DFT results

Ag4Si (space group P-421c), (001) surface, 8.6 Å film; HSE06; electronic DOS in a window of about ±0.2 eV centered on the Fermi energy 0.239 states/eV per atom
orthorhombic AgHfSc (110) surface (space group Pnma), film 8.5 angstroms in thickness; r2SCAN; average nearest-neighbour interatomic distance 2.869 angstrom; slab thickness between the outermost nuclei 7.723 angstrom; smallest interatomic separation 2.806 angstrom
BaPt4In (space group F-43m); r2SCAN; lattice parameter a 7.797 angstrom
rhombohedral AsAgSe₂ (space group R-3m); r2SCAN+D3(BJ); average volume per atom 21.0 A^3/atom; vs experiment: volume 22.54 Å³/atom (diffraction)
fergusonite lutetium niobate (space group C2/c), P-on-O substitution (P_O) (4-fold site), doped with 12.5% phosphorus; PBEsol+SOC; net spin magnetization integrated over the cell 0.999 Bohr magnetons; largest single-site spin moment (m_max) 0.281 Bohr magnetons; largest orbital moment magnitude on any atom 0.002 Bohr magnetons
tetragonal Pd₄Pt₅Rh (space group P4/mmm); PBEsol; c33 318.2 GPa; c44 92.43 GPa; Poisson's ratio (Hill) 0.365; polycrystalline longitudinal sound velocity 4.572 km s⁻¹; transverse acoustic velocity vT in polycrystalline form 2.110 km s⁻¹; θD from the mean sound velocity 289.2 K
monoclinic BaH₂O₇Cl₂ (space group C2/c), Br-on-Cl substitution (Br_Cl), substituted fraction x = 1/4; GW (G0W0@r2SCAN); computed largest Eg near the Fermi energy 8.208 eV; computed HOMO-LUMO energy gap ΔEHL 8.208 eV
orthorhombic Ge₇C (space group Pmm2); AM05; electronic DOS in a window of about ±0.4 eV centered on the Fermi energy 0.090 states/eV per atom
tetragonal AuK₅I₄ (space group I4/mmm); SevenNet-l3i5+D3(BJ) (machine-learned potential); Hill shear modulus 3.88 GPa; VRH Young's modulus 10.58 GPa; c11 18.12 GPa; c12 16.71 GPa; c13 3.81 GPa; c33 32.51 GPa
monoclinic Ga₄N₃As (space group Cm); r2SCAN; formation energy per atom -0.28 eV/atom
monoclinic TaZr₂Se₅Te (space group Cm); vdW-DF3-opt1; electronic DOS in a window of about ±0.4 eV centered on the Fermi energy 0.405 states/eV per atom
rhombohedral AlBiO₃, P-on-Al substitution (P_Al), substituted fraction x = 1/8; r2SCAN; ΔE_sub 6.41 eV
hexagonal SnMn₃Ge₂ (space group P6/mmm), Cd-on-Sn substitution (Cd_Sn), substituted fraction x = 1/6; PET-OMat-S (machine-learned potential); ΔE_sub 0.89 eV
monoclinic ordered Cd₀.₇₅Hg₀.₂₅S₀.₇₅Se₀.₂₅ (010) surface (space group Cm), film 4.2 angstroms in thickness; vdW-DF2 (remark: doubtful: it includes the strain energy of another functional's geometry); surface energy γ 0.31 J/m²
Pt3Sn (space group P63/mmc), (0001) surface, 4.6 Å film; r2SCAN; computed energy gap 0.00 eV
rhombohedral TiLiNaTeO₆ (space group R3); PBEsol; average volume per atom 11.9 A^3/atom
monoclinic Pt₇CaBa₂B₂ (space group C2/m), neutral missing Pt atom (v_Pt) (12-fold site), 36-atom supercell, referenced to the pure elements; r2SCAN+SOC (remark: doubtful: it includes the strain energy of another functional's geometry); E_form 1.58 eV
monoclinic Zn₃NiPt (space group C2/c); MACE-MPA-0 (machine-learned potential); min. optical phonon freq. at Γ (imag. as negative) 59.53 cm-1
tetragonal hafnium germanate (100) surface (space group P-42₁m), film 11.6 angstroms in thickness; HISS; IP 9.32 eV
orthorhombic InAsS₃ (space group Pnma), Si-on-As substitution (Si_As), substituted fraction x = 1/8; HSE06+D3(BJ); computed HOMO-LUMO energy gap ΔEHL 0.000 eV
rhombohedral BiOsBa₂O₆ (space group R-3), Cl-on-O substitution (Cl_O), substituted fraction x = 1/18; PBEsol (remark: not the ground state); ΔE_sub 1.93 eV
monoclinic WSnO₅ (space group C2), Bi-on-Sn substitution (Bi_Sn), substituted fraction x = 1/4; rSCAN (remark: doubtful: it includes the strain energy of another functional's geometry); ΔE_sub 3.04 eV
YRh2Zn2 (space group P4/mbm); HSE06 (remark: doubtful: it includes the strain energy of another functional's geometry); formation energy per atom -0.67 eV/atom
KLiSO4 (space group P63), neutral O vacancy (2-fold site), 42-atom cell; HSE06; computed largest Eg near the Fermi energy 5.956 eV; computed HOMO-LUMO energy gap ΔEHL 5.956 eV
monoclinic WTa₂Ge₃Si₃ (space group C2); PBEsol; formation energy per atom -0.33 eV/atom
monoclinic Ag₈SbP₂ (space group C2/m); LDA; electronic DOS in a window of about ±0.4 eV centered on the Fermi energy 0.248 states/eV per atom
orthorhombic ZnSi₂O₅ (001) surface (space group Cmcm), film 9.7 angstroms in thickness; LDA; IP 7.61 eV
trigonal Nb₂CSSe (space group P3m1), N-on-C substitution (N_C), substituted fraction x = 1/7; r2SCAN+D3(BJ); ΔE_sub -0.86 eV
rhombohedral Al₃Ag₂ (space group R-3m); HSE06 (remark: doubtful: it includes the strain energy of another functional's geometry); formation energy per atom -0.04 eV/atom
monoclinic Au₂Rh₇La₃ (space group C2/m), neutral missing Au atom (v_Au), periodic cell with 36 atoms; r2SCAN; average outward breathing displacement of the defect's nearest neighbours -0.069 angstrom; displacement d_max of the most displaced host atom 0.338 angstrom
hexagonal ordered Zr₀.₅Ti₀.₅As (11-20) surface (space group P6₃mc), film 3.7 angstroms in thickness; HSE06; workfunction 4.52 eV
orthorhombic HgCdOSe (space group Pca2₁); PBEsol; θD from the mean sound velocity 155.0 K